BaAu3Ge (I4mm) by DFT-r2SCAN => atomic volume 23.5 Å3/atom
Mg16In8AsP7N32 (Cm) by r2SCANh => atomic volume 11.9 Å3/atom
SrSnO2 (Pmmn), scheme: MBD-FI, parts: layers by HSE06+TS (on r2SCAN+rVV10's structures) => exfoliation energy from HSE06 with the Tkatchenko–Scheffler correction 40.0 meV Å⁻²
LuRu3B2 (P6/mmm) by DFT-r2SCAN => calculated electronic band gap 0.00 eV; vs measured: band gap = 0 eV (a metal, no gap)
CaAgAsO4 (Pnma) by DFT-HSE06 => calculated electronic band gap 3.42 eV
chromium titanium sulfide CrTi$_4$S$_8$ (#12) by DFT-r2SCAN => atomic volume 18.1 Å3/atom
magnesium palladium phosphide Mg$_2$Pd$_{21}$P$_6$ (#225) by DFT-r2SCAN => incompressibility 169 GPa
ZrNbNi$_6$ intermetallic (#187) by DFT-PBEsol => incompressibility 215 GPa
chromium uranium oxide Cr$_2$UO$_6$ (#162) by r2SCAN+U => G 88 GPa, Young's modulus (Y) 234 GPa
niobium oxide NbO$_2$ (#14) by DFT-r2SCAN => formation energy per atom -2.79 eV per atom; vs measured: NbO2 (α, I41/a): formation enthalpy = -795.3 kJ/mol (298 K)
calcium nickel silicide Ca$_2$Ni$_3$Si$_5$ (#72), (101) surface, spin-paired calculation by DFT-r2SCAN => specific surface energy 1.26 J/m^2
ScP$_3$O$_9$ (#9) by DFT-r2SCAN => self-trapped hole level depth 2.67 eV, hole self-trapping energy 1.08 eV
barium magnesium fluoride BaMgF$_4$ (#36), (010) surface by DFT-r2SCAN => specific surface energy 0.37 J/m^2
RbScCl3 (P63/mmc) by r2SCAN+rVV10 => G 8 GPa, Young's modulus (Y) 22 GPa
scandium gallium nitride Sc$_3$GaN (#221) by DFT-PBEsol => atomic volume 16.3 Å3/atom
GaAlN2 (Pna21) by DFT-HSE06 => calculated smallest direct band-gap energy E$_g$,dir 4.44 eV